Computed values

r2SCAN predicts that HfLu2O4Se in R-3m has a net magnetic moment μ of 0.0 μB per atom.
PBEsol predicts that InTa2Na in P4/nmm has a net magnetic moment μ of 0.0 μB per atom.
r2SCAN predicts that OsMoB4 in Pmmn has a net magnetic moment μ of 0.0 μB per atom.
r2SCAN+U gives HfV2O4(OH)2 in Pnma a net magnetic moment μ of 0.4 μB per atom.
r2SCAN gives FeHf5Sb2 in I4/mcm a net magnetic moment μ of 0.3 μB per atom.
r2SCAN predicts that IrY2O6 in P42/mnm has a net magnetic moment μ of 0.0 μB per atom.
r2SCAN predicts that Ni3Sn-type Pt3U has a net magnetic moment μ of 0.5 μB per atom.
r2SCAN gives Be15ZnSe16 in C2/m a net magnetic moment μ of 0.0 μB per atom.
HSE06 predicts that TiSi2O6 in P43212 has a net magnetic moment μ of 0.0 μB per atom.
HSE06 predicts that Ta2BaCsO6F in P4/mmm has a net magnetic moment μ of 0.0 μB per atom.
r2SCAN predicts that Fe3As in Cmcm has a net magnetic moment μ of 2.0 μB per atom.
r2SCAN predicts that PtScP in F-43m has a net magnetic moment μ of 0.0 μB per atom.
r2SCAN predicts that Ag2TeO4 in Pbcn has a net magnetic moment μ of 0.0 μB per atom.
r2SCAN predicts that VGaBe2N4 in I-42m has a net magnetic moment μ of 0.0 μB per atom.
r2SCAN+rVV10 gives Bi3LiO8 in Immm a net magnetic moment μ of 0.0 μB per atom.
r2SCAN+U gives Ni3GeV4O16 in C2/m (remark: the magnetic order is undecided) a net magnetic moment μ of 0.2 μB per atom.
HSEsol gives Ba14Ag14Sb13N in P3 a net magnetic moment μ of 0.0 μB per atom.
r2SCAN predicts that rhombohedral perovskite AlBiO3 has a net magnetic moment μ of 0.0 μB per atom.
HSEsol gives Bi7Ag8TlCs16Cl48 in Fm-3m a net magnetic moment μ of 0.0 μB per atom.
r2SCAN+rVV10 gives Al8InZn6Sb9Te6 in C2 a net magnetic moment μ of 0.0 μB per atom.
r2SCAN gives CsNi4As2 in P63/mmc a net magnetic moment μ of 0.0 μB per atom.
r2SCAN gives Al3BN4 in Pc a net magnetic moment μ of 0.0 μB per atom.
r2SCAN gives GaBO3 in C2/c a net magnetic moment μ of 0.0 μB per atom.
r2SCAN gives suanite (Mg2B2O5) a net magnetic moment μ of 0.0 μB per atom.
r2SCAN+D4 gives LaSiC6 in P-1 a net magnetic moment μ of 0.0 μB per atom.
r2SCAN gives Mn5SiB2 in I4/mcm a net magnetic moment μ of 1.2 μB per atom. As measured, it has a saturation moment per atom of 0.7662 μB (polycrystal, 5 K, SQUID magnetometry).
r2SCAN gives Pd5S2 in C2/c a net magnetic moment μ of 0.0 μB per atom.
PBEsol predicts that cubic CaSiO3 perovskite in Pm-3m has a net magnetic moment μ of 0.0 μB per atom.
r2SCAN predicts that Be2CdCaF8 in I-4m2 has a net magnetic moment μ of 0.0 μB per atom.
r2SCAN gives Au2LaSi2 in I4/mmm a net magnetic moment μ of 0.0 μB per atom.
r2SCAN0 gives Ca7LiTe8F48 in R3m (remark: the magnetic order is undecided) a net magnetic moment μ of 0.0 μB per atom.
r2SCANh gives Zn15SrTeS15 in Pmn21 a net magnetic moment μ of 0.0 μB per atom.